Simulation summary

- Cu3Au-type Ir3Hf: PBEsol electronic DOS in a window of about ±0.4 eV centered on the Fermi energy 0.731 states/eV per atom, maximum phonon frequency at Γ (simulation cell) 204.9 cm^-1
- Ni3Rh2 (Immm), -1.5% biaxial strain in the (100) plane, other dimensions held: HSE03 magnetization M 1.04 Bohr magnetons per atom
- MoN2 (P-6m2), -1% biaxial strain in the (0001) plane: r2SCAN mean atomic volume 9.3 Å^3/atom
- Zn2PdLaSi (I4mm): r2SCAN+SOC calculated bandgap 0.00 eV
- IrCu3Ag2 (P-3m1): PBEsol (remark: without LO-TO splitting) highest phonon wavenumber at q = 0 (without LO–TO splitting) 237 cm^-1
- Sc3N (P63/mcm): r2SCAN 300 K lattice-scattering resistivity in the basal plane 63.28 uOhm cm, 300 K lattice-scattering resistivity along c 31.44 uOhm cm, electron-phonon coupling constant λ 0.381, electron mean free path at room temperature 2.857 nm
- Ti6BSi2 (P-62m): PBEsol 300 K lattice-scattering resistivity in the basal plane 66.00 uOhm cm, 300 K lattice-scattering resistivity along c 13.52 uOhm cm, electron-phonon coupling constant λ 0.198, electron mean free path at room temperature 6.222 nm
- AlAg2Ba2 (Immm): r2SCAN (remark: without LO-TO splitting) highest phonon wavenumber at q = 0 (without LO–TO splitting) 219 cm^-1
- ordered In0.75Ga0.25Se (R3m): HSE06+D3(BJ) calculated bandgap 1.11 eV
- Ge4Sn2SeTe5 (P3m1): PBEsol formation enthalpy -0.18 eV atom⁻¹
- CuYTe2 (P2/m): HSE06 calculated min. direct gap 1.218 eV
- Ga4AlAs2Sb3 (Cm): HSE06 formation enthalpy -0.33 eV atom⁻¹
- SnCu2Y2 (Cmmm): LDA mean atomic volume 19.9 Å^3/atom
- Ag2Sc2Ba2SeS5 (Cm): r2SCAN+SOC calculated bandgap 0.86 eV
- Zr3MgN (Pmmm), -2.4% uniaxial strain along [100]: HSE06 calculated bandgap 0.00 eV
- ScPdAs (F-43m): LDA compression modulus 130 GPa
- zinc-blende SiGe (F-43m), +0.5% biaxial strain in the (111) plane: Tersoff (force field) mean atomic volume 21.4 Å^3/atom
- MgZnBaTe3 (Cmcm): r2SCAN+D3(BJ)-ATM electron band mass 0.22 m_e
- Ag4SrP2 (R-3m): HISS min. optical phonon freq. at Γ (imag. as negative) 44.98 cm^-1
- ε-Bi2O3, +1.5% biaxial strain in the (100) plane: r2SCAN b 12.88 angstrom, c lattice constant 5.687 angstrom, density 8.402 g/cm^3, mean nearest-neighbour (NN) spacing 2.113 angstrom, distance from bismuth to the closest atom in its first coordination shell 2.095 angstrom, maximum distance from Bi to its first-shell neighbors 2.615 angstrom; vs experiment: Bi2O3 (Pccn): a = 4.955, b = 12.73, c = 5.585 Å (293 K, diffraction, on the paper's own axes); unstrained Bi2O3 (α (bismite), P21/c): density 9.371 g/cm³ (X-ray)
- rock-salt ScN: MN12-SX calculated bandgap 1.23 eV; vs experiment: band gap 0.9 eV
- HfNbC (Fmmm): r2SCAN-L formation enthalpy -0.24 eV atom⁻¹
- Cd2PbRb2S4 (C2/m): HSE06 density 4.658 g/cm^3, mean nearest-neighbour (NN) spacing 2.772 angstrom, a 16.27 angstrom, b 4.262 angstrom, c lattice constant 7.968 angstrom, β angle of the conventional unit cell 109.3 deg
- Sn3Rh2IrMn3Ti3 (Imm2): PBEsol G_H 97.71 GPa, E_Hill 253.6 GPa, maximum phonon frequency at Γ (simulation cell) 271.6 cm^-1, energy of mixing ΔE_mix (reference states: TiMnRhSn and TiMnIrSn, both in space group F-43m) -0.758 meV per atom, Hill-averaged Poisson ratio 0.298, polycrystalline P-wave velocity 5.785 km/s